DFT results

Q: What does hybrid DFT (HSE06) give for Hf2VZn (P4/mmm)?
A: The calculated E_gap is 0.00 eV.

Task: estimate the hybrid DFT (HSE06) result for the (11-20) surface of hexagonal CaYS2 (#194) (thickness t = 3.9 Å) (remark: doubtful: it includes the strain energy of another functional's geometry).
Answer: surface energy σ 0.86 J/m²

Q: What does PET-OMat-S (machine-learned potential) give for thallium substituting for indium (Tl_In) in tetragonal Hf2Ir2Co2InGa (#115) (substituted fraction x = 1/4)?
A: The substitution energy is 1.20 eV.

Task: estimate the r2SCAN+D3(BJ)-ATM result for gallium substituting for magnesium (Ga_Mg) in güggenite (MgCu2O3) (substituted fraction x = 1/8).
Answer: density of states N(E) averaged over approximately EF ± 0.4 eV 0.392 states/eV per atom

Task: estimate the GAM result for triclinic BaCuO4 (#2) (remark: doubtful).
Answer: average ε∞ 7.096 and direction-averaged n(0) 2.664

Task: estimate the HISS result for the (001) surface of tetragonal LaNi4In6 (#121) (thickness t = 4.7 Å).
Answer: calculated E_gap 0.00 eV

Q: What does DFT (r2SCAN) give for cubic TaW (#227)?
A: The calculated E_gap is 0.00 eV.

Task: estimate the DD-r2SCANH result for Ruddlesden-Popper K3Ni2F7 (remark: not the ground state).
Answer: calculated width of the largest electronic gap close to EF 9.616 eV, calculated energy separation between the highest filled and lowest empty states 9.616 eV and maximum atom-resolved spin moment 1.862 μB

Q: What does PET-OMat-S+D3(BJ) (machine-learned potential) give for tetragonal Cu2CdGeS4 (#121) (remark: without LO-TO splitting)?
A: The maximum zone-center phonon frequency (no LO-TO splitting) is 376 cm^-1.
Experimentally, Cu2CdGeS4 (Pmn21) has a highest zone-centre phonon of 388 cm⁻¹ (powder, 295 K, micro-Raman).

Task: estimate the hybrid DFT (HSE06) result for the (001) surface of cubic CrAsTe (#198) (thickness t = 6.3 Å).
Answer: maximum atom-resolved spin moment 3.277 μB

Task: estimate the DFT (PBEsol) result for the neutral niobium vacancy (V_Nb) in tetragonal Nb2Ru (#139) (27-atom simulation cell) (remark: doubtful).
Answer: density of states N(E) averaged over approximately EF ± 0.4 eV 0.781 states/eV per atom

Task: estimate the vdW-DF-C09 result for triclinic As9Se2S4 (#2) (remark: doubtful: it includes the strain energy of another functional's geometry).
Answer: heat of formation -0.15 eV atom⁻¹

Q: What does PET-OMat-S (machine-learned potential) give for the (11-20) surface of rhombohedral GdTlSe2 (#166) (thickness t = 6.2 Å)?
A: The surface energy σ is 0.59 J/m².

Q: What does DFT (PBEsol) give for the neutral copper vacancy (V_Cu) in rhombohedral K3CuC4N4 (#161) (48-atom simulation cell)?
A: The average outward breathing displacement of the defect's nearest neighbours is 0.576 Å and the maximum host-atom displacement is 1.060 Å.

Q: What does HSEsol give for the (10-11) surface of rhombohedral Li6UO6 (#166) (thickness t = 10.3 Å)?
A: The calculated minimum direct band gap is 4.147 eV.

Task: estimate the optB86b-vdW result for the (110) surface of L21 MnRh2Al (thickness t = 6.3 Å) (remark: doubtful: it includes the strain energy of another functional's geometry).
Answer: surface energy σ 2.34 J/m²

Task: estimate the hybrid DFT (HSE06) result for tetragonal Fe5CoNi4 (#83) (remark: doubtful: it includes the strain energy of another functional's geometry).
Answer: heat of formation -0.19 eV atom⁻¹

Q: What does DFT (LDA) give for silver substituting for ruthenium (Ag_Ru) in tetragonal YRu2Ga2C (#123) (substituted fraction x = 1/8) (remark: doubtful: it includes the strain energy of another functional's geometry)?
A: The substitution energy is 2.53 eV.

Task: estimate the DFT (r2SCAN) result for the (11-20) surface of hexagonal La2RhAs2 (#194) (thickness t = 4.2 Å).
Answer: vacuum work function 3.60 eV

Q: What does DFT (r2SCAN) give for strontium substituting for lead (Sr_Pb) in orthorhombic PbBrI (#62) (substituted fraction x = 1/8)?
A: The lattice parameter along the a axis is 8.841 Å, the unit cell dimension b is 4.495 Å, the c-axis length is 10.76 Å, the average distance from the dopant site to its 8 nearest neighbors is 3.340 Å and the change in average atomic volume is -0.908 %.

Q: What does OFR2 give for the neutral hydrogen vacancy (V_H) in orthorhombic LiH2AsOF6 (#74) (44-atom simulation cell) (remark: doubtful: differences from other cells or methods may come from unequal k-meshes, smearings or other settings)?
A: The maximum atom-resolved spin moment is 0.773 μB.

Task: estimate the r2SCAN+D3(BJ)-ATM result for the neutral iodine vacancy (V_I) (site 1 of 2) in a sheet of TaOI2 (32-atom simulation cell).
Answer: calculated width of the largest electronic gap close to EF 1.226 eV and calculated energy separation between the highest filled and lowest empty states 0.000 eV

Q: What does hybrid DFT (HSE06) give for the (110) surface of OsAl (Pm-3m) (8.5 Å film) (remark: doubtful: it includes the strain energy of another functional's geometry)?
A: The surface energy σ is 2.65 J/m².

Task: estimate the DFT (LDA) result for the (11-20) surface of HfZrAsP (R3m) (5.5 Å film) (remark: doubtful: it includes the strain energy of another functional's geometry).
Answer: surface energy σ 2.06 J/m²